## NiGe4 (space group Cmmm), no spin
r2SCAN results
formation energy: 0.26 eV per atom

## ThNi2Al3(20-21) surface (space group P6/mmm, No. 191), no spin
r2SCAN results
surface energy: 1.78 J/m²

## Ca2In5Bi (space group Pbam, No. 55)
the RPA on formation and cohesion (on r2SCAN's orbitals) results
cohesive energy by the RPA: 2.59 eV per atom

## Li3MgBiTe (space group R3m, No. 160)
r2SCAN+rVV10 results
calculated band gap: 1.51 eV

## SrGeO2 (space group P-1)
r2SCAN results
density: 4.88 g/cm³
energy above competing phases: 82 meV/atom
cohesive energy: 5.16 eV/atom
states at Fermi level: 0.00 per eV per atom

## CrTc2O2F7 (space group C2/c)
r2SCAN+U results
formation energy: -2.46 eV per atom

## MnO (space group Pm-3n, No. 223)
r2SCAN+U results
volume: 16.3 Å³ per atom
experiment: MnO (Fm-3m): volume 10.97 Å³/atom (diffraction)

## Ag2CdSiS4 (space group I-42m, No. 121)
r2SCAN+rVV10 results
shear modulus: 15 GPa
Young's modulus: 43 GPa

## La3CuO5 (space group Pnma)
r2SCAN results
formation energy: -3.14 eV per atom

## Sm6Co2Ga (space group Immm, No. 71)
r2SCAN results
bulk modulus: 49 GPa

## LiSiBO4 (space group I-4, No. 82)
r2SCAN results
volume: 9.4 Å³ per atom
experiment: volume 9.29 Å³/atom (diffraction)

## Ti2RhCu2Ge2Si2 (space group P212121)
r2SCAN results
volume: 14.3 Å³ per atom

## Zr2Os3Zn(10-11) surface (space group P63/mmc, No. 194)
r2SCAN results
work function: 3.70 eV

## CoNiIn3 (space group C222, No. 21)
r2SCAN results
remark: the magnetic order is undecided
magnetic moment: 0.31 μB per atom

## TiIrP (space group F-43m, No. 216)
HSE06 results
calculated band gap: 1.83 eV

## Ge2Se5 (space group I4/mcm, No. 140)
r2SCAN+rVV10 results
formation energy: -0.06 eV per atom